Simulation summary

- Tl4SiS4 (space group Cc), (11-1) surface: r²SCAN surface energy 0.1 J/m2
- SnSi4N6 (space group P21/m): r²SCAN bulk modulus 97 GPa
- Li2CaMgP2 (space group P3m1): SCAN formation energy -1.0 eV/atom
- SiP (space group P-3c1): r2SCAN+rVV10 calculated band gap 1.1 eV [experiment: SiP (Cmc21): band gap = 1.71 eV]
- AuSr2O3 (space group C2/m): an independent-particle absorption spectrum (r2SCAN, shifted to HSE06's gap) calculated height of the onset of absorption above the band gap 0.09 eV, birefringence at 589 nm 1.720, refractive index at 589 nm 2.95
- Pt4AsS7 (space group P2/m): r²SCAN magnetic moment 0.0 μB/atom
- chalcopyrite SnZnP2: r²SCAN lattice thermal conductivity in its best direction at 300 K by the Boltzmann equation in r2SCAN 38.88 W/(m K)
- YTmO2Cl2 (space group P3m1), temperature: 300: Boltzmann equation in r2SCAN+D4 mean lattice thermal conductivity at 300 K by the Boltzmann equation in r2SCAN 12.24 W/(m K), lattice thermal conductivity in its worst direction at 300 K by the Boltzmann equation in r2SCAN 0.79 W/(m K), ratio of the lattice thermal conductivity in r2SCAN with dispersion forces at 300 K in the best direction to that in the worst 22.6, mean width of the phonons, as a share of their frequency, in r2SCAN with dispersion forces at 300 K 1.1 %, share of the lattice thermal conductivity that is tunnelling between modes at 300 K by the Boltzmann equation in r2SCAN 1.00 %
- AuBa2P (space group Cmcm): r2SCAN+rVV10 volume 30 Å³/atom
- CoTiSi (space group P-62m): r2SCAN+rVV10 volume 13 Å³/atom
- Al2Be3Ni (space group P63/mmc): r²SCAN logarithmic mean energy of the phonons that couple 36.2 meV, product of λ and the phonons' mean square energy in r2SCAN 489 meV²
- Cu21OTe16 (space group Pm): GGA-PBEsol formation energy -0.1 eV/atom
- In6MoO12 (space group R-3): r²SCAN formation energy -1.9 eV/atom
- SnCa2SiO4I2 (space group P-1): r2SCAN+rVV10 bulk modulus 33 GPa
- NbTi4CN4 (space group P63/mmc): r²SCAN bulk modulus 296 GPa
- RhYSe2S (space group Pnma): HSE06+D3 volume 19 Å³/atom